Zr<sub>2</sub>WTi<sub>2</sub>C<sub>5</sub> (R-3m), pressure: 4 GPa by r2SCAN => cell volume per atom 11.1 Å^3/atom
Hf<sub>4</sub>CO (I4<sub>1</sub>md) by HSE06 => cell volume per atom 15.8 Å^3/atom
C<sub>4</sub>Cl<sub>6</sub>Ge<sub>2</sub>O<sub>4</sub>Ru (P2<sub>1</sub>/c), pressure: 4 GPa by r2SCAN+rVV10 => cell volume per atom 17.7 Å^3/atom [lab value: C4Cl6Ge2O4Ru (P21/c) at ambient pressure: volume 22.58 Å³/atom (diffraction)]
Ir8Ga (I4/mmm) by MACE-MPA-0 (machine-learned potential) => cell volume per atom 14.4 Å^3/atom